First-principles data

When Mg2Cu5 (I4/mmm) (+3% biaxial strain in the (001) plane) is calculated with DFT-PBE, the D(E) averaged from about 0.2 eV below to about 0.2 eV above EF is 0.338 states/eV per atom and the mean in-plane stress (negative in compression) is 2.486 GPa.

We ran rSCAN on AuCu3-type ThSn3 (Pm-3m) (-3% biaxial strain in the (001) plane) (remark: doubtful) and found that its D(E) averaged from about 0.2 eV below to about 0.2 eV above EF is 0.636 states/eV per atom, its mean Fermi speed is 6.370 10⁵ m/s and its strain energy per atom is 9.986 meV/atom.

We ran DFT-PBEsol on GeH4 (Cmcm) and found that its D(E) averaged from about 0.2 eV below to about 0.2 eV above EF is 0.138 states/eV per atom.

We ran DFT-r2SCAN on Pb2NiN2 (I4/mmm) (at 8 GPa) and found that its D(E) averaged from about 0.2 eV below to about 0.2 eV above EF is 0.813 states/eV per atom.

When tetragonal SrRuO3 (I4/mcm) (+2.4% biaxial strain in the (001) plane, other dimensions held) is calculated with DFT-PBE, the D(E) averaged from about 0.2 eV below to about 0.2 eV above EF is 0.455 states/eV per atom, the electron spin polarization in an energy window around EF is -39.92 %, the largest atomic spin magnetic moment is 1.362 μ_B, the strain energy per atom is 14.75 meV/atom and the mean in-plane stress (negative in compression) is 7.802 GPa. When unstrained SrRuO3 (perovskite, Pnma) is measured, the ordered moment is 1.4 μB (for Ru, neutron diffraction).

We ran r2SCAN+rVV10 on PbZnSe2 (R-3m) (remark: doubtful) and found that its D(E) averaged from about 0.2 eV below to about 0.2 eV above EF is 0.029 states/eV per atom.

We ran DFT-r2SCAN on a sheet of TaS2 and found that its D(E) averaged from about 0.2 eV below to about 0.2 eV above EF is 0.738 states/eV per atom.

We ran optB88-vdW on ordered NbAs0.5P0.5 (Imm2) (remark: doubtful) and found that its D(E) averaged from about 0.2 eV below to about 0.2 eV above EF is 0.198 states/eV per atom.

When Pb4GeSn3 (P2) is calculated with DFT (LDA), the D(E) averaged from about 0.2 eV below to about 0.2 eV above EF is 0.122 states/eV per atom.

We ran DFT-PBE on ordered Ta0.25Nb0.75 (Fm-3m) and found that its D(E) averaged from about 0.2 eV below to about 0.2 eV above EF is 1.511 states/eV per atom and its mean Fermi speed is 5.177 10⁵ m/s.

We ran GFN1-xTB (tight binding) on TiS2 (P-3m1) (+0.75% uniaxial strain along [11-20]) (remark: doubtful: it relaxed to a cell whose proportions differ from the given one's by over 8%) and found that its D(E) averaged from about 0.2 eV below to about 0.2 eV above EF is 0.361 states/eV per atom, its mean Fermi speed is 0.992 10⁵ m/s, its strain energy per atom is 0.439 meV/atom and its longitudinal stress in uniaxial tension (+) or compression (−) is 0.696 GPa.

When Ti2MnOs (Fm-3m) (at 6 GPa) is calculated with revPBE, the D(E) averaged from about 0.2 eV below to about 0.2 eV above EF is 0.659 states/eV per atom, the mean Fermi speed is 4.360 10⁵ m/s, the electron spin polarization in an energy window around EF is -21.69 % and the largest atomic spin magnetic moment is 0.583 μ_B.

When PtNiGe2 (P21/m) (+1% biaxial strain in the (001) plane, other dimensions held) is calculated with SCAN, the D(E) averaged from about 0.2 eV below to about 0.2 eV above EF is 0.342 states/eV per atom.

When Ca3GaN3 (P4/mmm) is calculated with RPBE, the D(E) averaged from about 0.2 eV below to about 0.2 eV above EF is 0.226 states/eV per atom.

We ran DFT-PBEsol on W2N (P-3m1) and found that its D(E) averaged from about 0.2 eV below to about 0.2 eV above EF is 0.651 states/eV per atom and its mean Fermi speed is 4.620 10⁵ m/s.

We ran PBE+D3(BJ) on Ba3B (P63/mcm) and found that its D(E) averaged from about 0.2 eV below to about 0.2 eV above EF is 1.434 states/eV per atom.

We ran DFT-r2SCAN on AsSbNP (P3m1) (on the lattice of InSbNP) and found that its D(E) averaged from about 0.2 eV below to about 0.2 eV above EF is 0.335 states/eV per atom and its mean Fermi speed is 4.703 10⁵ m/s.

When Pt2CuAl (P4/mmm) (+3% uniaxial strain along [110]) is calculated with DFT-PBEsol, the D(E) averaged from about 0.2 eV below to about 0.2 eV above EF is 0.170 states/eV per atom and the mean Fermi speed is 6.494 10⁵ m/s.

We ran DFT-PBEsol on L11 CuPt (R-3m) and found that its D(E) averaged from about 0.2 eV below to about 0.2 eV above EF is 0.443 states/eV per atom and its mean Fermi speed is 7.156 10⁵ m/s.

When SnCuO2 (P4mm) is calculated with DFT (LDA), the D(E) averaged from about 0.2 eV below to about 0.2 eV above EF is 0.448 states/eV per atom and the mean Fermi speed is 3.262 10⁵ m/s.

When NiAs-type CrSe (P63/mmc) (+5.4% shear strain between [1-100] and [0001]) is calculated with LAK (remark: not the ground state), the D(E) averaged from about 0.2 eV below to about 0.2 eV above EF is 0.364 states/eV per atom, the electron spin polarization in an energy window around EF is 96.29 % and the largest atomic spin magnetic moment is 3.788 μ_B. As measured, unstrained CrSe (P63/mmc) has an ordered moment of 2.9 μB (powder, for Cr, in the basal plane, neutron diffraction).

We ran DFT (LDA) on SiC (P63/mmc) and found that its D(E) averaged from about 0.2 eV below to about 0.2 eV above EF is 0.121 states/eV per atom and its E − E(R3m) is 737.2 meV/atom.

When W3Co2Ni (P-3m1) is calculated with DFT-r2SCAN, the D(E) averaged from about 0.2 eV below to about 0.2 eV above EF is 0.872 states/eV per atom.

When TiTaC2 (P4/mmm) is calculated with revPBE, the D(E) averaged from about 0.2 eV below to about 0.2 eV above EF is 0.304 states/eV per atom and the mean Fermi speed is 6.863 10⁵ m/s.

When CoCu2Al3 (Fmm2) is calculated with DFT-PBE, the D(E) averaged from about 0.2 eV below to about 0.2 eV above EF is 0.496 states/eV per atom.

When β-Ti3Au (Pm-3n) is calculated with WC (remark: doubtful: the average over energy may be far from the value at the Fermi level itself, and can even change the other way), the D(E) averaged from about 0.2 eV below to about 0.2 eV above EF is 0.975 states/eV per atom.

When IrNi3Si4 (Pm) (+2% biaxial strain in the (100) plane) is calculated with DFT-PBE, the D(E) averaged from about 0.2 eV below to about 0.2 eV above EF is 0.287 states/eV per atom and the mean in-plane stress (negative in compression) is 4.880 GPa.

When Be5Zr (P6/mmm) is calculated with DFT-r2SCAN, the D(E) averaged from about 0.2 eV below to about 0.2 eV above EF is 0.233 states/eV per atom.

When Pt7Rh3 (P3m1) is calculated with DFT-PBEsol, the D(E) averaged from about 0.2 eV below to about 0.2 eV above EF is 1.848 states/eV per atom and the electron spin polarization in an energy window around EF is 0.43 %.

When ordered Sn0.25Si0.75 (P3m1) (on the lattice of GeSi3) is calculated with DFT-PBEsol, the D(E) averaged from about 0.2 eV below to about 0.2 eV above EF is 0.120 states/eV per atom.

When FePtPdNi (Pmmm) (+1.5% biaxial strain in the (010) plane, other dimensions held) is calculated with LAK, the D(E) averaged from about 0.2 eV below to about 0.2 eV above EF is 0.542 states/eV per atom, the mean Fermi speed is 4.213 10⁵ m/s, the electron spin polarization in an energy window around EF is -61.73 % and the largest atomic spin magnetic moment is 3.503 μ_B.

We ran revPBE on PbNaO2 (P4/mmm) and found that its D(E) averaged from about 0.2 eV below to about 0.2 eV above EF is 0.177 states/eV per atom and its mean Fermi speed is 7.696 10⁵ m/s.